Simulation summary

formula; space group; case; method; remark; result; measured
Ti3WIr2; #123; -; r2SCAN+rVV10; -; formation energy -0.7 eV/atom; -
IrAg2Zn6; #12; -; r2SCAN; -; formation energy -0.1 eV/atom; -
CoPdNi(1 0 0) slab; #12; t_film = 5.3 Å; HISS; -; work function φ 4.2 eV; -
Hf4Zr3N8; #12; neutral vacant N site (next to 2 Hf and 3 Zr), relative to the pure elements, supercell of 30 atoms; GAM; doubtful: it includes the strain energy of another functional's geometry; formation energy E_f 2.2 eV; -
Y2FeC2; #12; -; PBEsol; without LO-TO splitting; highest optical phonon frequency at Γ 705 cm^-1; -
MoAs2; P21; -; r2SCAN; -; V/N 17 Å³ per atom; MoAs2 (C2): volume 16.77 Å³/atom (diffraction)
InGaPSb(11-20) slab; #156; t_film = 6.3 Å; PBEsol; -; surface energy γ 0.4 J m-2; -
YSc2Hf3Ir6; #71; -; PBEsol; -; V/N 17 Å³ per atom; -
Pd3AgZn; C2/m; neutral Ag vacancy, 30-atom cell, from the pure elements; r2SCAN+D3(BJ); -; formation energy E_f 1.6 eV; -
NbPtCu4; #216; Zn on the Cu site, 1-in-16 replacement; BLYP; -; average DOS within approximately ±0.4 eV of the Fermi level 0.502 states/eV per atom; -
Ca2LaZn2Ga2(11-20) slab; #166; t_film = 11.1 Å; r2SCAN+D3(BJ); doubtful: it includes the strain energy of another functional's geometry; surface energy γ 1.2 J m-2; -
AgZn2AlTe4; #121; In on the Al site, 1-in-4 replacement; DD-r2SCANH; -; "theoretical largest energy gap near the Fermi level 2.001 eV; theoretical occupied-unoccupied gap 2.001 eV"; -
Ti2W2AlC3; #187; -; PET-MAD-S 1.6 (machine-learned potential); -; "shear modulus (VRH average) 123.2 GPa; E_Hill 309.1 GPa; elastic modulus C11 362.4 GPa; elastic modulus C12 125.0 GPa; elastic modulus C13 137.1 GPa; elastic modulus C33 367.3 GPa"; -
A15 V3Au; -; Al on the Au site, 1-in-8 replacement; r2SCAN+SOC; -; average DOS within approximately ±0.4 eV of the Fermi level 1.206 states/eV per atom; -
Ti2FeCoSb2(1 1 0) slab; #122; t_film = 4.1 Å; r2SCAN; -; EA 3.9 eV; -
Ra2CaWO6; #225; -; PBEsol; without LO-TO splitting; highest optical phonon frequency at Γ 810 cm^-1; -
AuZn5; #189; Al on the Zn site (next to 3 Au and 9 Zn), x_Al = 3.33%; HSE06; -; average DOS within approximately ±0.4 eV of the Fermi level 0.204 states/eV per atom; -
Mg2CdS2Se; Cmc21; (010) surface, 10.7 Å film; r2SCAN; -; EA 3.5 eV; -
Sc4PAsBi2; #10; neutral vacant Bi site (site 2 of 2), 32-atom supercell; r2SCAN; -; average DOS within approximately ±0.4 eV of the Fermi level 0.363 states/eV per atom; -
LaGe; Cmcm; -; HISS; -; average DOS within approximately ±0.2 eV of the Fermi level 0.525 states/eV per atom; -
In8TeS2Se5; #156; P on the S site (site 1 of 2), 1-in-6 replacement; HSE06+D3(BJ); doubtful; "total spin moment per cell 0.993 Bohr magnetons; largest local spin magnetic moment μ_spin 0.223 Bohr magnetons"; -
SnMoSe3Te; P3m1; -; r2SCAN; -; average DOS within approximately ±0.4 eV of the Fermi level 0.179 states/eV per atom; -
Ag4Al5; #2; Li on the Ag site (site 1 of 2), 1-in-16 replacement; PBEsol; -; average DOS within approximately ±0.4 eV of the Fermi level 0.328 states/eV per atom; -
CoNiAl6(11-20) slab; #160; t_film = 4.1 Å; PBEsol; -; surface energy γ 1.4 J m-2; -